NbRu3B (space group Pm-3m) by SevenNet-l3i5 (machine-learned potential) -> longitudinal wave speed c_L in a polycrystal 6.056 km/s, polycrystalline shear wave velocity 2.547 km/s, Debye temperature from elastic constants 360.4 K
PdSn2 (space group Pnnm) by GGA-PBEsol -> longitudinal wave speed c_L in a polycrystal 3.930 km/s, polycrystalline shear wave velocity 1.951 km/s, Debye temperature from elastic constants 232.3 K [lab value: PdSn2 (tetragonal, I41/acd): Debye temperature 172.2 K (calorimetric, low-temperature heat capacity)]
Rb3Cr3Se2S4 (space group P1) by GGA-PBEsol -> longitudinal wave speed c_L in a polycrystal 4.702 km/s, polycrystalline shear wave velocity 2.683 km/s, Debye temperature from elastic constants 317.8 K
Ru4AlSn3 (space group Im-3m) by GGA-PBEsol -> longitudinal wave speed c_L in a polycrystal 5.573 km/s, polycrystalline shear wave velocity 2.966 km/s, Debye temperature from elastic constants 395.8 K
KAuO2 (space group C2/m) by GGA-PBEsol -> longitudinal wave speed c_L in a polycrystal 3.373 km/s, polycrystalline shear wave velocity 1.646 km/s, Debye temperature from elastic constants 215.8 K
SrCu4In (space group F-43m) by SevenNet-0 (machine-learned potential) -> longitudinal wave speed c_L in a polycrystal 3.687 km/s, polycrystalline shear wave velocity 1.480 km/s, Debye temperature from elastic constants 194.2 K
cubic perovskite BaSiO3 by MACE-MPA-0 (machine-learned potential) -> longitudinal wave speed c_L in a polycrystal 7.101 km/s, polycrystalline shear wave velocity 4.021 km/s, Debye temperature from elastic constants 592.2 K
RhNiCuGa (space group F-43m) by PET-OMat-S (machine-learned potential) -> longitudinal wave speed c_L in a polycrystal 5.105 km/s, polycrystalline shear wave velocity 2.388 km/s, Debye temperature from elastic constants 343.5 K